## Ti2SSe2Te (P3m1)
r2SCAN+rVV10 results
density: 4.975 g/cm³
mean distance to the nearest neighbour: 2.540 Å
lattice constant a: 3.563 Å
lattice constant c: 12.55 Å
mean distance from the Ti site to its first shell of neighbours: 2.501 Å

## Ba2SnPb3O6 (P1)
DFT (r2SCAN) results
density: 7.100 g/cm³
mean distance to the nearest neighbour: 2.219 Å
lattice constant a: 5.801 Å
lattice constant b: 6.222 Å
lattice constant c: 8.106 Å
mean distance from Sn to its 3 nearest neighbours: 2.065 Å

## ScInC (R-3m)
DFT (r2SCAN) results
remark: doubtful: the cells may differ in a second way, such as a distortion that only some of them made, so their differences needn't come from the stated change
density: 5.601 g/cm³
mean distance to the nearest neighbour: 2.319 Å
lattice constant a: 3.581 Å
lattice constant c: 27.52 Å
mean distance from the C site to its 4 nearest neighbours: 2.291 Å

## VMo2NbC4 (Cmmm)
DFT (r2SCAN) results
density: 7.791 g/cm³
mean distance to the nearest neighbour: 2.146 Å
lattice constant a: 6.131 Å
lattice constant b: 8.682 Å
lattice constant c: 3.073 Å
mean distance from the Mo site to its 6 nearest neighbours: 2.171 Å

## CaLaPdAg (F-43m)
DFT (r2SCAN) results
density: 6.609 g/cm³
mean distance to the nearest neighbour: 3.178 Å
lattice constant a: 7.339 Å
mean distance from the Ag site to its 8 nearest neighbours: 3.178 Å

## BaPdAgGa (R3m)
DFT (r2SCAN) results
density: 6.976 g/cm³
mean distance to the nearest neighbour: 2.815 Å
lattice constant a: 4.524 Å
lattice constant c: 16.98 Å
mean distance from the Ag site to its 6 nearest neighbours: 2.752 Å

## Cu3Ga2Al (P4/mmm)
DFT (r2SCAN) results
density: 7.424 g/cm³
mean distance to the nearest neighbour: 2.597 Å
lattice constant a: 3.158 Å
lattice constant c: 8.007 Å
mean distance from the Cu site to its 8 nearest neighbours: 2.602 Å

## ZnIn2SnN4 (I-42m)
hybrid DFT (HSE06) results
density: 6.737 g/cm³
mean distance to the nearest neighbour: 2.089 Å
lattice constant a: 4.871 Å
lattice constant c: 9.760 Å
mean distance from the Sn site to its 4 nearest neighbours: 2.067 Å

## MgY3S (Pm-3m)
DFT (r2SCAN) results
density: 3.740 g/cm³
mean distance to the nearest neighbour: 2.834 Å
lattice constant a: 5.235 Å
mean distance from the S site to its 6 nearest neighbours: 2.617 Å

## NaCu3S2 (P-3m1)
DFT (r2SCAN) results
density: 3.725 g/cm³
mean distance to the nearest neighbour: 2.335 Å
lattice constant a: 5.046 Å
lattice constant c: 5.615 Å
mean distance from the Na site to its 6 nearest neighbours: 3.149 Å

## calcium metasilicate (Cmcm)
DFT (r2SCAN) results
density: 4.127 g/cm³
mean distance to the nearest neighbour: 1.916 Å
lattice constant a: 2.783 Å
lattice constant b: 9.815 Å
lattice constant c: 6.845 Å
mean distance from the Si site to its 6 nearest neighbours: 1.823 Å
experiment: CaSiO3 (wollastonite (β), P-1): density 2.9 g/cm³

## Na3F2Cl (P-3m1)
hybrid DFT (HSE06) results
density: 2.527 g/cm³
mean distance to the nearest neighbour: 2.456 Å
lattice constant a: 3.532 Å
lattice constant c: 8.660 Å
mean distance from the Na site to its 6 nearest neighbours: 2.505 Å

## NaBrCl2 (R-3m)
DFT (PBEsol) results
density: 2.817 g/cm³
mean distance to the nearest neighbour: 2.601 Å
lattice constant a: 5.534 Å
mean distance from the Na site to its 8 nearest neighbours: 3.272 Å

## Mg3ZnAl3Ge2 (P-62m)
DFT (r2SCAN) results
density: 3.767 g/cm³
mean distance to the nearest neighbour: 2.650 Å
lattice constant a: 6.727 Å
lattice constant c: 4.100 Å
mean distance from the Zn site to its 9 nearest neighbours: 2.669 Å

## HfV2O (Cmmm)
DFT (r2SCAN) results
density: 9.324 g/cm³
mean distance to the nearest neighbour: 2.101 Å
lattice constant a: 4.456 Å
lattice constant b: 7.996 Å
lattice constant c: 2.963 Å
mean distance from the V site to its 2 nearest neighbours: 2.058 Å

## RhNiCu (P3m1)
DFT (r2SCAN) results
density: 10.22 g/cm³
mean distance to the nearest neighbour: 2.512 Å
lattice constant a: 2.606 Å
lattice constant c: 6.216 Å
mean distance from the Rh site to its 12 nearest neighbours: 2.600 Å

## MoTaSe4 (P-6m2)
r2SCAN+D3(BJ) results
density: 7.702 g/cm³
mean distance to the nearest neighbour: 2.558 Å
lattice constant a: 3.377 Å
lattice constant c: 12.94 Å
mean distance from the Ta site to its 6 nearest neighbours: 2.575 Å

## Y2Hf2Ru3Ir (I4mm)
DFT (r2SCAN) results
density: 11.72 g/cm³
mean distance to the nearest neighbour: 2.828 Å
lattice constant a: 4.657 Å
lattice constant c: 13.47 Å
mean distance from Ir to its 13 nearest neighbours: 3.025 Å
mean distance from Ru to its 13 nearest neighbours: 3.018 Å

## PtFe2Pd (P4/mmm)
DFT (r2SCAN) results
density: 12.43 g/cm³
mean distance to the nearest neighbour: 2.677 Å
mean distance from Pd to its 12 nearest neighbours: 2.693 Å
mean distance from Fe to its 12 nearest neighbours: 2.693 Å

## ST12 silicon
DFT (r2SCAN) results
density: 2.539 g/cm³
mean distance to the nearest neighbour: 2.370 Å
lattice constant a: 5.669 Å
lattice constant c: 6.857 Å
mean distance from Si to its 4 nearest neighbours: 2.377 Å
experiment: Si (P43212): a = 5.67, c = 6.79 Å (nanostructure, selected-area electron diffraction); Si (cubic, Fd-3m): density 2300 kg/m³, or 2.3 g/cm³

## MgAu2SnSe3Te (Cm)
DFT (r2SCAN) results
density: 6.593 g/cm³
mean distance to the nearest neighbour: 2.543 Å
lattice constant a: 8.688 Å
lattice constant b: 8.531 Å
lattice constant c: 7.500 Å
β of the conventional cell: 125.2 °

## Mg5S4Se (C2/m)
DFT (r2SCAN) results
density: 3.003 g/cm³
mean distance to the nearest neighbour: 2.588 Å
lattice constant a: 12.33 Å
lattice constant b: 3.718 Å
lattice constant c: 9.111 Å
β of the conventional cell: 119.5 °

## Zr2O (P-3m1)
DFT (r2SCAN) results
density: 6.827 g/cm³
mean distance to the nearest neighbour: 2.320 Å
lattice constant a: 3.275 Å
lattice constant c: 5.198 Å
mean distance from the Zr site to its 3 nearest neighbours: 2.320 Å

## L12 CrPd3 (Pm-3m)
DFT (r2SCAN) results
remark: not the ground state
density: 10.46 g/cm³
mean distance to the nearest neighbour: 2.752 Å
lattice constant a: 3.891 Å
mean distance from the Pd site to its 12 nearest neighbours: 2.752 Å

## Hf3Sb (Pm-3m)
DFT (r2SCAN) results
density: 12.77 g/cm³
mean distance to the nearest neighbour: 3.114 Å
lattice constant a: 4.404 Å
mean distance from the Hf site to its 12 nearest neighbours: 3.114 Å
experiment: Hf3Sb (Fe3P type, I-4): density 12.37 g/cm³ (X-ray density, X-ray powder diffraction)

## Ti6Fe4ZnIn (I4/mmm)
DFT (r2SCAN) results
density: 6.754 g/cm³
mean distance to the nearest neighbour: 2.597 Å
lattice constant a: 4.167 Å
lattice constant c: 19.56 Å
mean distance from Zn to its 14 nearest neighbours: 2.963 Å
mean distance from In to its 14 nearest neighbours: 2.962 Å

## Cu2As (Immm)
DFT (PBEsol) results
density: 7.883 g/cm³
mean distance to the nearest neighbour: 2.437 Å
lattice constant a: 3.181 Å
lattice constant b: 4.089 Å
lattice constant c: 6.544 Å
mean distance from the Cu site to its 9 nearest neighbours: 2.578 Å

## Ta2CuAl5 (P4/mmm)
DFT (r2SCAN) results
density: 7.523 g/cm³
mean distance to the nearest neighbour: 2.690 Å
lattice constant a: 3.805 Å
lattice constant c: 8.545 Å
mean distance from the Ta site to its 12 nearest neighbours: 2.804 Å

## Ta4V2C3 (P3m1)
DFT (r2SCAN) results
density: 12.36 g/cm³
mean distance to the nearest neighbour: 2.125 Å
lattice constant a: 3.049 Å
lattice constant c: 14.38 Å
mean distance from the V site to its 3 nearest neighbours: 2.064 Å

## CdGaAlSTe2Se (P1)
DFT (r2SCAN) results
density: 4.755 g/cm³
mean distance to the nearest neighbour: 2.441 Å
lattice constant a: 5.936 Å
lattice constant b: 6.115 Å
lattice constant c: 6.914 Å
mean distance from Se to its 3 nearest neighbours: 2.517 Å

## CaMg3Se4 (Cm)
DFT (r2SCAN) results
density: 3.137 g/cm³
mean distance to the nearest neighbour: 2.599 Å
lattice constant a: 15.77 Å
lattice constant b: 4.326 Å
lattice constant c: 7.568 Å
β of the conventional cell: 118.4 °

## LaAuMn2 (R3m)
DFT (r2SCAN) results
remark: not the ground state
density: 7.881 g/cm³
mean distance to the nearest neighbour: 2.801 Å
lattice constant a: 4.559 Å
lattice constant c: 15.65 Å
mean distance from the Mn site to its first shell of neighbours: 2.926 Å